DFT results

crystal, symmetry, system, method, remark, result, experimental value
strontium hafnium titanium oxide (Sr3HfTiO7), "I4mm, no. 107", -, mBJ, -, computed E_gap 2.87 eV, -
SiSI2, "C2/m, no. 12", [010] axis strained uniaxially by +3%, rVV10, -, D(E) averaged from about 0.2 eV below to about 0.2 eV above EF 0.497 states/eV per atom; strain energy per atom 4.665 meV atom⁻¹; applied uniaxial stress (σ > 0 for tension) 1.412 GPa, -
Ba3Mo2O7, I4/mmm, "-3% biaxial strain in the (110) plane, other dimensions held", vdW-DF-cx, -, D(E) averaged from about 0.4 eV below to about 0.4 eV above EF 0.348 states/eV per atom; strain energy per atom 31.64 meV atom⁻¹; avg. in-plane stress (+ = tension) -12.65 GPa, -
chromium bismuth molybdenum antimonide (CrBiMoSb3), "Pm, no. 6", -, PBEsol, -, D(E) averaged from about 0.2 eV below to about 0.2 eV above EF 0.829 states/eV per atom; electron spin polarization in an energy window around EF -22.19 %; largest local spin magnetic moment μ_spin 2.596 Bohr magnetons, -
ordered SnZr0.5Ti0.5O3, "Pmm2, no. 25", -, LDA, doubtful, direction-averaged hole mass mh (harmonic mean) 0.456 m_0, -
ordered Cd0.25Mg0.5Zn0.25S0.75Se0.25, "Cm, no. 8", biaxially strained by +2.4% in the (001) plane, LDA, -, computed Eg (direct) 1.659 eV, -
chromium selenide (Cr3Se4), -, "2D sheet, -1% uniaxial strain along the shortest lattice vector", LDA, -, total magnetic moment per atom 1.42 μB per atom, -
Ni-Ag-Cu-In compound Ni2AgCuIn2, "Amm2, no. 38", -, MACE-MPA-0 (machine-learned potential), -, mean atomic volume 18.0 Å³ per atom, -
ordered HfS1.5Se0.5, "P-3m1, no. 164", -, LDA, doubtful: it includes the strain energy of another functional's geometry, enthalpy of formation -1.74 eV/atom, -
ordered Sn0.5Ge0.5Si2N4, "Pm, no. 6", -, GFN1-xTB (tight binding), -, direction-averaged hole mass mh (harmonic mean) 2.431 m_0; GH 65.72 GPa; Young's modulus E in the Hill approximation 170.9 GPa; Poisson's ratio from the Hill-averaged bulk and shear moduli 0.300; Vickers hardness predicted by an empirical model 9.924 GPa, -
BaSi2, R-3m, on the lattice of CaSi2, r2SCAN+D4, "doubtful: the cells may differ in a second way, such as a distortion that only some of them made, so their differences needn't come from the stated change", D(E) averaged from about 0.2 eV below to about 0.2 eV above EF 0.227 states/eV per atom, -
rh-In2O3, -, biaxially strained by -0.8% in the (0001) plane, PBEsol, -, strain energy per atom 1.723 meV atom⁻¹; avg. in-plane stress (+ = tension) -2.493 GPa, -
calcium zinc oxide (CaZnO2), "P3m1, no. 156", -, MACE-MPA-0 (machine-learned potential), -, structural energy difference relative to the I41/amd form 46.33 meV atom⁻¹, -
niobium oxide (Nb2O5), "Pbam, no. 55", at 10 GPa, PW91, -, mean atomic volume 12.0 Å³ per atom, Nb2O5 (C2/c) at ambient pressure: volume 11.91 Å³/atom (diffraction)
In3SbS2Se4, "Cm, no. 8", -, PBE+D3(BJ), -, enthalpy of formation -0.48 eV/atom, -
HfVS4, -, "sheet, +1.6% uniaxial strain in its plane, at right angles to a shortest lattice vector, other dimensions held", PBEsol, -, D(E) averaged from about 0.2 eV below to about 0.2 eV above EF 0.458 states/eV per atom; electron spin polarization in an energy window around EF 83.50 %; largest local spin magnetic moment μ_spin 0.991 Bohr magnetons; strain energy per atom 1.792 meV atom⁻¹; uniaxial stress (tension positive) 1.188 N/m, -